As measured, C2H6O6 (P21/c) has a = 6.121, c = 11.89 Å (298 K, powder X-ray diffraction, on the paper's own axes). HSE06+D3 gives C2H6O6 [P2_1/c] (at 3 GPa) a cell parameter along the c axis of 11.39 Å, a crystallographic density D_x of 2.014 g/cm3, an average distance from each atom to its closest neighbor of 1.117 Å, a minimum first-shell distance around O of 1.003 Å, a largest O–ligand distance in the first coordination shell of 1.370 Å and a ΔV/V_0 of -9.574 %.
PBEsol predicts that Cs2NbI6 [Fm-3m] (+1.2% biaxial strain in the (110) plane) has an atomic volume of 41.3 Å³ per atom.
HSE06 predicts that SrSbAsO6 [P-31c] has a computed band gap of 5.02 eV.
PBEsol gives Ru7Ir [P4/mmm] an E_form of 0.53 eV atom⁻¹.
HSE06 gives W2CoIrSi2 [R-3m] a density of states within about 0.2 eV of the Fermi energy of 0.460 states/eV per atom.
r2SCAN predicts that Rb3KZn2Pb2 [Pm] has a unit-cell edge length a of 6.905 Å, a lattice constant b of 6.689 Å, a cell parameter along the c axis of 7.190 Å, a crystallographic density D_x of 4.413 g/cm3, an average distance from each atom to its closest neighbor of 3.236 Å and a β (conventional cell) of 107.7 degrees.
BEEF-vdW gives LaZnSi2 [P21/m] (+1.5% uniaxial strain along [100]) a density of states within about 0.2 eV of the Fermi energy of 0.372 states/eV per atom, an elastic strain energy of 0.928 meV atom⁻¹ and a uniaxial normal stress (compression negative) of 1.016 GPa.
PBEsol predicts that Hf2Mn3Fe [R-3m] (+1.5% biaxial strain in the (10-10) plane) (remark: doubtful: the average over energy may be far from the value at the Fermi level itself, and can even change the other way) has a density of states within about 0.2 eV of the Fermi energy of 0.948 states/eV per atom.
r2SCAN gives Y2CuGe6 [Amm2] (+2% uniaxial strain along [010]) an atomic volume of 19.6 Å³ per atom.
PBEsol predicts that Li4OBr2 [I4/mmm] (+2% biaxial strain in the (110) plane) has an average electron effective mass of 0.41 m₀.
PBEsol predicts that NiPd3Au3Al [C2] has an energy per atom referenced to the C2/c atomic arrangement of -7.101 meV atom⁻¹.
SCAN predicts that La3SnO2 [I4/mmm] has a density of states within about 0.2 eV of the Fermi energy of 0.364 states/eV per atom.
In experiments on unstrained Co0.25Pt0.75 (Pm-3m), the saturation moment per atom is 0.7 μB. r2SCAN gives L12-ordered CoPt3 (+1% uniaxial strain along [001]) a magnetic moment of 0.76 Bohr magnetons per atom.
r²SCAN50 predicts that C26H10N4 [P-1] (at 6 GPa) (remark: doubtful: the k-mesh, or the interpolation on it, may be too coarse) has a computed smallest direct gap of 2.332 eV.
rev-vdW-DF2 predicts that ZrSnPtS6 [P3m1] has an average electron effective mass of 0.54 m₀.
MS-PBEl gives La8P3NS3 [R-3m] (+2% biaxial strain in the (10-10) plane) a density of states within about 0.4 eV of the Fermi energy of 0.596 states/eV per atom.